Simulation summary

## tetragonal Tl₂TeCl₂Br₄ (No. 87)
revPBE0 results
calculated minimum direct energy gap: 4.012 eV

## monoclinic Cd₂Cs₂SSe₂ (No. 12), -1% biaxial strain in the (100) plane
hybrid DFT (HSE06) results
calculated minimum direct energy gap: 2.325 eV
energy relative to the unstrained structure: 0.824 meV atom⁻¹
avg. in-plane stress (+ = tension): -0.392 GPa

## monoclinic CuLiNi₄ (No. 10)
HISS results
net spin moment: 0.51 Bohr magnetons per atom

## RbKSc2S4 (P-6m2)
PET-OMAD-S (machine-learned potential) results
G_Hill: 31.74 GPa
aggregate Young's modulus Y (VRH): 78.96 GPa
c11: 93.27 GPa
c12: 30.70 GPa
c13: 28.73 GPa
c33: 99.65 GPa

## hexagonal GaCaAsO (No. 186), on the lattice of CaAlAsO
hybrid DFT (HSE06) results
calculated minimum direct energy gap: 2.651 eV

## tetragonal Ru₂Sc₃Zn (No. 123)
PET-OMat-S (machine-learned potential) results
remark: without LO-TO splitting
highest optical phonon frequency at Γ: 276 cm⁻¹

## 3R-CuLaO₂, +1% uniaxial strain along [11-20]
MS1 results
volume per atom: 18.2 A^3/atom
experiment: unstrained CuLaO2 (R-3m): volume = 18.10 Å³/atom (diffraction)

## orthorhombic Zn₃La₂Ge (No. 25)
DFT (LDA) results
volume per atom: 22.0 A^3/atom

## hexagonal SnAu₄La (No. 191)
r2SCAN+SOC results
D(E) averaged from about 0.2 eV below to about 0.2 eV above EF: 0.470 states/eV per atom

## Na2SnGeCl6 (R3), -1% uniaxial strain along [1-100]
DFT-PBEsol results
softest optical mode frequency at q = 0 (negative if unstable): 46.59 cm⁻¹
relative permittivity εr (electronic contribution, averaged over directions): 3.626
n_avg (long-wavelength limit, mean over directions): 1.904

## tetragonal AlPdAgZr (No. 119), on the lattice of ZrRhPdAl
DFT (r2SCAN) results
ρ(300 K): 36.8 uOhm cm

## monoclinic YSeO₃F (No. 11), +1.5% uniaxial strain along [100], other dimensions held
DFT-PBEsol results
calculated band gap: 3.90 eV